Calculated properties

Formula, Symmetry, Method, Remark, top zone-centre optical mode [cm-1], experimental value
C2H3P, Cmc21, PBEsol+D3(BJ), without LO-TO splitting, 2954, -
Ti3TaIn2C2, P3m1, DFT-PBEsol, without LO-TO splitting, 667, -
Nb3CuFe2, P4/mmm, SevenNet-l3i5 (machine-learned potential), doubtful: it relaxed to a cell whose proportions differ from the given one's by over 8%; without LO-TO splitting, 177, -
Co4ZnGa3, P4/mmm, DFT-HSE06, without LO-TO splitting, 279, -
chlorine, Cmce, HSE06+D3, without LO-TO splitting, 561, highest zone-centre phonon = 539 cm⁻¹ (Raman spectroscopy)
CrTiH5, Immm, DFT-PBEsol, without LO-TO splitting, 2436, -
InBAsSb, P4/mmm, PET-MAD-S 1.6 (machine-learned potential), without LO-TO splitting, 208, -
YRh2B2C, I4/mmm, optB88-vdW, without LO-TO splitting, 1280, -
Sr2RuZnO6, I4/m, DFT-HSE06, without LO-TO splitting, 784, -
CrPd2Au6, C2/m, MACE-MPA-0 (machine-learned potential), without LO-TO splitting, 178, -
Nb2Si2CGe3, Cmm2, PET-MAD-S 1.6 (machine-learned potential), without LO-TO splitting, 739, -
C18H10O2, P21/c, HSE06+D3(BJ), without LO-TO splitting, 3243, -